{"compound": "cubic Ti3Sn", "space_group": "Pm-3m", "method": "GGA-PBEsol", "remark": "without LO-TO splitting", "highest Γ-point phonon frequency [cm⁻¹]": 247}
{"compound": "trigonal GeSi2C2Sn", "space_group": "P3m1", "method": "PBEsol+D3(BJ)", "density of states N(E) averaged over approximately E_F ± 0.2 eV [states/eV per atom]": 0.143}
{"compound": "tetragonal BaAuSi3", "space_group": "I4mm", "method": "WC", "density of states N(E) averaged over approximately E_F ± 0.2 eV [states/eV per atom]": 0.251}
{"compound": "KCdF2Br", "space_group": "P4/mmm", "method": "r²SCAN", "heat of formation [eV atom⁻¹]": -2.22}
{"compound": "rhombohedral V2IrC", "space_group": "R-3m", "method": "PBEsol+DMFT", "max. long-lived d moment (PM state) [Bohr magnetons]": 0.126, "max. instantaneous d moment [Bohr magnetons]": 1.758, "quasiparticle mass enhancement factor m*/m_b": 1.147}
{"compound": "hexagonal Ti3Co2In3", "space_group": "P-62m", "method": "r²SCAN", "mass per unit volume [g/cm^3]": 7.666, "average nearest-neighbor distance [Å]": 2.654, "length of lattice vector a [Å]": 7.055, "unit cell dimension c [Å]": 3.045, "⟨d⟩ from the Ti site to its 12 NNs [Å]": 2.847}
{"compound": "rhombohedral YLaAl2O6", "space_group": "R-3", "method": "mBEEF", "heat of formation [eV atom⁻¹]": -3.47}
{"compound": "ZnAc2O4", "space_group": "I4/mmm", "method": "GGA-PBEsol", "elastic modulus C13 [GPa]": 103.7, "elastic modulus C33 [GPa]": 242.5, "elastic modulus C44 [GPa]": 66.70, "ν (Hill average)": 0.304, "speed of sound (longitudinal, polycrystalline) [km s⁻¹]": 4.983, "aggregate shear-wave velocity V_S [km s⁻¹]": 2.645}
{"compound": "rhombohedral SnSi9", "space_group": "R3m", "method": "PET-MAD-S 1.6 (machine-learned potential)", "elastic modulus C44 [GPa]": 43.30, "ν (Hill average)": 0.246, "empirical-model Hv [GPa]": 7.375, "speed of sound (longitudinal, polycrystalline) [km s⁻¹]": 7.101, "aggregate shear-wave velocity V_S [km s⁻¹]": 4.122, "θ_D from elastic constants [K]": 490.0}
{"compound": "cubic NaMoTl2F6", "space_group": "Fm-3m", "system": "-1% biaxial strain in the (111) plane", "method": "HSE", "volume [Å^3/atom]": 16.4, "experiment": "unstrained NaMoTl2F6 (Fm-3m): volume 16.17 Å³/atom (diffraction)"}
{"compound": "CaZnAl", "space_group": "C2/m", "method": "optB88-vdW", "remark": "doubtful: it includes the strain energy of another functional's geometry", "heat of formation [eV atom⁻¹]": -0.40}
{"compound": "monoclinic YNbO4", "space_group": "P2/c", "system": "at 5 GPa", "method": "r²SCAN", "remark": "without LO-TO splitting", "highest Γ-point phonon frequency [cm⁻¹]": 818, "experiment": "YNbO4 (M fergusonite (monoclinic), C2/c) at ambient pressure: highest zone-centre phonon 815 cm⁻¹ (powder, Raman-active modes only, Raman spectroscopy)"}
{"compound": "cubic Na2PtF6", "space_group": "Fm-3m", "method": "PET-MAD-S 1.6 (machine-learned potential)", "volume [Å^3/atom]": 13.4}
{"compound": "tetragonal BaY2Ag3", "space_group": "P4/mmm", "method": "HSE", "density of states N(E) averaged over approximately E_F ± 0.2 eV [states/eV per atom]": 0.728}
{"compound": "trigonal RbBaSbCl6", "space_group": "P312", "method": "MS-B86bl", "remark": "doubtful", "hole effective mass m_h* harmonically averaged over directions [mₑ]": 6.463}
{"compound": "rhombohedral MgCd5Te6", "space_group": "R3", "method": "r²SCAN", "static k value": 9.8}